{"formula": "Sr2BiMnSe5", "sg": "Cmc21", "xc": "r²SCAN+rVV10", "mean atomic volume [A^3/atom]": 27.1}
{"formula": "MgMn3Cl8", "sg": "R-3m", "xc": "r²SCAN+U+rVV10", "mean atomic volume [A^3/atom]": 22.7}
{"formula": "ordered CaMg₀.₅Zn₃.₅", "sg": "P4̄m2", "xc": "DFT-r2SCAN", "mean atomic volume [A^3/atom]": 19.3}
{"formula": "MgFe2Rh3", "sg": "P4/mmm", "xc": "DFT-r2SCAN", "mean atomic volume [A^3/atom]": 13.9}
{"formula": "KSmIn₂I₆", "sg": "R3", "xc": "r²SCAN+rVV10", "mean atomic volume [A^3/atom]": 45.1}
{"formula": "FeCrTe4", "sg": "P2/m", "xc": "r²SCAN+rVV10", "mean atomic volume [A^3/atom]": 25.5}
{"formula": "TiV₂W₅", "sg": "I4/mmm", "xc": "DFT-r2SCAN", "mean atomic volume [A^3/atom]": 15.1}
{"formula": "chromium nitride (CrN)", "sg": "Pmmn", "xc": "DFT-r2SCAN", "mean atomic volume [A^3/atom]": 11.2, "lab value": "CrN (Fm-3m): volume = 8.92 Å³/atom (diffraction)"}
{"formula": "IrPtGe₆S₂", "sg": "P1̄", "xc": "DFT-r2SCAN", "mean atomic volume [A^3/atom]": 19.3}
{"formula": "Mg₂Pt₅Au", "sg": "Pbam", "xc": "DFT-r2SCAN", "mean atomic volume [A^3/atom]": 15.5}
{"formula": "Cm2Ni2Cu", "sg": "Immm", "xc": "DFT-r2SCAN", "mean atomic volume [A^3/atom]": 18.0}
{"formula": "CsKGeSeS2", "sg": "C2/m", "xc": "r²SCAN+rVV10", "mean atomic volume [A^3/atom]": 31.3}
{"formula": "Y₂Cd₃Pb₃", "sg": "Pmmm", "xc": "DFT-r2SCAN", "mean atomic volume [A^3/atom]": 25.7}
{"formula": "V3Si2O5(OH)4", "sg": "P31m", "xc": "r²SCAN+U+rVV10", "mean atomic volume [A^3/atom]": 10.1}
{"formula": "MgPt7In2P2", "sg": "I4/mmm", "xc": "DFT-r2SCAN", "mean atomic volume [A^3/atom]": 18.3}
{"formula": "Rb₄DyHo₃Se₈", "sg": "R3̄m", "xc": "r²SCAN+rVV10", "mean atomic volume [A^3/atom]": 29.8}